Calculated properties

Co$_{3}$NiAl$_{2}$ in Cm, #8, (100) biaxial strain, ε = +0.8% / MACE-MPA-0 (machine-learned potential) / energy relative to the unstrained cell: 0.175 meV/atom / mean in-plane stress, positive in tension: 0.260 GPa
ordered SrAuP$_{0.5}$As$_{0.5}$ in P$\bar{6}$m2, #187, -1.2% axial strain in the [11$\bar{2}$0] direction / GAM / energy relative to the unstrained cell: 1.241 meV/atom / uniaxial stress, positive in tension: -1.177 GPa
Cu2AuTe6 in P-31m / HISS+SOC / density of states within about 0.2 eV of the Fermi level: 0.409 states/eV per atom
Tl4RuO4 in C2/m / MACE-MPA-0 (machine-learned potential) (remark: doubtful: it relaxed to a cell whose proportions differ from the given one's by over 8%) / formation energy: -0.74 eV/atom
Pb2SnTiO6 in Fm-3m / PBEsol / mean electron effective mass: 0.28 m_e
GaBPAs in R3m, #160, (0001) biaxial strain, ε = +1.2% / PET-MAD-S 1.6 (machine-learned potential) / energy relative to the unstrained cell: 3.613 meV/atom / mean in-plane stress, positive in tension: 2.766 GPa
C15 ZrFe2 in Fd-3m, -1% biaxial strain in the (001) plane / r2SCAN / density of states within about 0.2 eV of the Fermi level: 0.534 states/eV per atom / spin polarisation near the Fermi level: -1.25 % / largest spin moment on one atom: 2.222 μB; vs experiment: unstrained ZrFe2 (Fd-3m): ordered moment = 2.11 μB (single crystal, for Fe, 4.2 K, polarized and unpolarized neutron diffraction)
HfTiMn3Ge4 in Fmm2 / MACE-MPA-0 (machine-learned potential) / volume: 15.0 Å³/atom
Sc$_{3}$AlO in Pm$\bar{3}$m, #221 / mBEEF / density of states within about 0.2 eV of the Fermi level: 0.714 states/eV per atom
InSnO$_{3}$ in P$\bar{3}$1m, #162 / r²SCAN+D3(BJ) / formation energy: -1.64 eV/atom
Co5Ni3 in Cmmm / SCAN+rVV10 (remark: doubtful: the run may have ended in a false, metastable or unconverged electronic or spin state) / density of states within about 0.2 eV of the Fermi level: 0.799 states/eV per atom / spin polarisation near the Fermi level: -67.22 % / largest spin moment on one atom: 1.969 μB
ordered PbS$_{0.5}$Se$_{0.5}$, nanosheet / PBEsol / mean distance to the nearest neighbour: 2.722 Å / height between the outermost atoms: 2.773 Å / lattice constant a: 4.249 Å / lattice constant b: 4.256 Å / mean distance from the Pb site to its 3 nearest neighbours: 2.882 Å
ZrSn$_{2}$S$_{4}$Se$_{2}$ in C2/m, #12 / LDA (remark: doubtful: it includes the strain energy of another functional's geometry) / formation energy: -0.80 eV/atom
ordered PbZnS$_{0.5}$Te$_{1.5}$ in C2/m, #12 / MACE-MPA-0 (machine-learned potential) (remark: without LO-TO splitting) / highest zone-center phonon frequency: 198 cm-1
BaCrF$_{6}$ in R$\bar{3}$m, #166, AFM, alternating (0001) planes / LDA / largest spin moment on one atom: 1.810 μB
BaGe$_{7}$P$_{12}$ in R$\bar{3}$, #148 / PBEsol / lowest optical phonon at the zone centre (negative if imaginary): 49.19 cm⁻¹